Calculated properties

## monoclinic Al4Pd2CaSrSi2 (space group No. 5)
optB88-vdW results
calculated bandgap energy: 0.00 eV

## orthorhombic HfZr2TiO8 (hafnium zirconium titanium oxide) (space group No. 21)
HSE06 results
calculated bandgap energy: 4.54 eV

## monoclinic Pb3Sn2CdTe6 (lead tin cadmium telluride) (space group No. 12), at 1 GPa
HSE06 results
calculated bandgap energy: 0.34 eV

## tetragonal ZrCo2Ge3 (zirconium cobalt germanide) (space group No. 139)
vdW-DF-cx results
calculated bandgap energy: 0.00 eV

## rhombohedral In2Al5As4Bi3 (space group No. 160), on the lattice of In2Al5As4Sb3
N12 results
calculated bandgap energy: 0.00 eV

## monoclinic Co-Cu-Al compound Co3CuAl4 (space group No. 10), +3.6% uniaxial strain along [001], other dimensions held
PBEsol results
calculated bandgap energy: 0.00 eV

## tetragonal Ti-Mn-Au compound Ti4MnAu3 (space group No. 123)
WC results
calculated bandgap energy: 0.00 eV

## tetragonal Zr2Pr2O5S2 (space group No. 139), +1.5% biaxial strain in the (001) plane
HSE06 results
calculated bandgap energy: 3.17 eV

## orthorhombic CdH2 (cadmium hydride) (space group No. 60)
vdW-DF-C09 results
calculated bandgap energy: 0.83 eV

## GeSi2O6 (space group C222)
PBE0@PBE results
calculated bandgap energy: 7.43 eV

## triclinic C8H12S4 (space group No. 2), at 1 GPa
HSE06+D3 results
calculated bandgap energy: 2.63 eV

## hexagonal Zr-Rh-Ga compound Zr3Rh2Ga4 (space group No. 174)
rVV10 results
calculated bandgap energy: 0.00 eV

## tetragonal YSc2InN (yttrium scandium indium nitride) (space group No. 123), +3% biaxial strain in the (100) plane
r²SCAN+rVV10 results
calculated bandgap energy: 0.00 eV

## hexagonal TlBa2PCl2 (space group No. 187), -2.25% uniaxial strain along [1-100], other dimensions held
GW (G0W0 from LDA) results
calculated bandgap energy: 1.41 eV

## L12 Cu3Pd (space group No. 221)
N12-SX results
calculated bandgap energy: 0.00 eV
lab value: Cu3Pd (Fm-3m): band gap 0 eV (a metal, no gap)

## chalcopyrite cadmium germanium arsenide, -2.4% biaxial strain in the (100) plane
PBEsol results
calculated bandgap energy: 0.00 eV
lab value: unstrained CdGeAs2 (I-42d): band gap 0.57 eV

## hexagonal iron(II) oxide (space group No. 194), spins parallel
HSE06 results
remark: doubtful: the run may have ended in a false, metastable or unconverged electronic or spin state
calculated bandgap energy: 0.00 eV

## HfSnO4 (space group Pm)
HSEsol results
remark: doubtful: the cells may differ in a second way, such as a distortion that only some of them made, so their differences needn't come from the stated change
calculated bandgap energy: 3.75 eV

## rhombohedral La-Pt-Ni compound La2PtNi3 (space group No. 166)
SG4 results
calculated bandgap energy: 0.00 eV

## C2As2F12N2Te4 (space group P21/c)
HSE06+D3(BJ) results
calculated bandgap energy: 2.09 eV

## C5H12Se4 (space group I-4)
HSE06 results
calculated bandgap energy: 4.67 eV

## cubic V-Mn-Fe-Sn compound VMnFeSn (space group No. 216)
MS-PBEl results
calculated bandgap energy: 0.18 eV

## NaLiZnO2 (space group P3m1), -3.6% uniaxial strain along [0001]
HSEsol results
calculated bandgap energy: 3.33 eV

## triclinic C7H10NO5P (space group No. 2), at 2 GPa
HSE06+D3(BJ) results
calculated bandgap energy: 4.38 eV